First-principles data

crystal, symmetry, case, measured, functional, remark, result
RhGe (rhodium germanide), Pnma, "(001) face, slab thickness = 6.5 Å", -, PBEsol, -, vacuum work function 4.68 eV
AlMoB MAB phase, Cmcm, "neutral vacancy on the Al sublattice, 30 atoms per supercell, pure elements as reference", -, r2SCAN, -, defect formation energy 1.52 eV
GeSi5 (100), Imm2, 5.8-Å-thick slab passivated with hydrogen, -, HSEsol, -, electron affinity (EA) 3.13 eV
Na2KCl3 (010), Immm, slab thickness = 11.8 Å, -, PBE, doubtful: it includes the strain energy of another functional's geometry, surface formation energy 0.10 J/m^2
bcc iron (111), Im-3m, slab thickness = 9.0 Å, work function = 4.81 eV ((111) face), PBE, -, vacuum work function 3.91 eV
Hf3S5Se, R3, "sheet, 1 layer", -, r2SCAN+D3(BJ), -, ionization energy 6.54 eV
PbSb2Te4, R-3m, "sheet, 2 layers", -, r2SCAN+rVV10, -, cleavage energy E_cl 0.31 J/m^2
orthorhombic magnesium silicon nitride (010), Pna21, slab thickness = 12.9 Å, -, LDA, doubtful: it includes the strain energy of another functional's geometry, surface formation energy 2.33 J/m^2
Ca2InN, P21/m, -, -, LDA, -, DOS within ~0.4 eV of E_F 0.277 states/eV per atom
2H-niobium disulfide, -, "atomically thin sheet, 5 ML", -, PBE+D3(BJ), -, vacuum work function 6.11 eV
pilsenite (Bi4Te3), R-3m, "(11-20) face, slab thickness = 11.1 Å", -, PBE, -, avg. NN distance r_NN 3.028 Å; slab thickness between the outermost nuclei 8.971 Å; shortest interatomic distance d_min 2.934 Å
VNb2TaO8, C222, -, -, SevenNet-0 (machine-learned potential), doubtful: it relaxed to a cell whose proportions differ from the given one's by over 8%, V/N 13.4 A^3/atom
Hf2ZrC2N, C2, -, -, MACE-MPA-0 (machine-learned potential), -, "E_mix (ref. ZrHf2N3 and ZrHf2C3, both Immm) -65.53 meV/atom"
InGaAlN3, P3m1, "Pb substituting for Ga, 1 in 4", -, PBE+D3(BJ), doubtful, total magnetic moment per cell 0.123 Bohr magnetons; largest local magnetic moment (spin contribution) 0.019 Bohr magnetons
ordered Hf0.5Ti0.5S2 (010), Pc, slab thickness = 12.4 Å, -, r2SCAN, -, ionization energy 6.43 eV
beta-gallium selenide, P63/mmc, "atomically thin sheet, 1 monolayer", GaSe (P-6m2): ionisation energy = 5.4 eV (ultraviolet photoemission in ultrahigh vacuum), PBEsol+D3(BJ), -, ionization energy 5.91 eV
Ti3Sn, Cmcm, -, -, r2SCAN+rVV10, -, DOS within ~0.2 eV of E_F 0.842 states/eV per atom
Pb3Ag, Fm-3m, -, -, r2SCAN, -, DOS within ~0.4 eV of E_F 0.581 states/eV per atom
CsCl (cesium chloride), Pm-3m, "(110) face, slab thickness = 8.4 Å", -, r2SCAN, doubtful: it includes the strain energy of another functional's geometry, surface formation energy 0.17 J/m^2
ordered Ga0.5Al0.5N (11-20), R3m, slab thickness = 9.4 Å, -, PBE, -, electron affinity (EA) 3.58 eV
PtBaSi3, I4mm, "substitutional Sr on the Ba site, substituted fraction x = 1/5", -, revPBE, -, DOS within ~0.4 eV of E_F 0.320 states/eV per atom
MnP-type nickel monosilicide, Pnma, -, "formation enthalpy = -85.3 kJ/mol, or -0.442 eV/atom (298 K)", revPBE, doubtful: it includes the strain energy of another functional's geometry, ΔH_f -0.48 eV atom⁻¹
antifluorite magnesium stannide (110), -, slab thickness = 11.9 Å, -, PBE+D3(BJ), -, vacuum work function 3.90 eV
ordered W0.5Mo0.5Si2, P2, "substitutional Ta on the Mo site (site 1 of 2), substituted fraction x = 1/6", -, PBEsol, -, "lattice constant a 6.571 Å; lattice parameter b 4.606 Å; lattice constant c 7.968 Å; doped-site bond distance d_avg, averaged over the 10 nearest neighbours 2.630 Å; change in average atomic volume 0.630 %"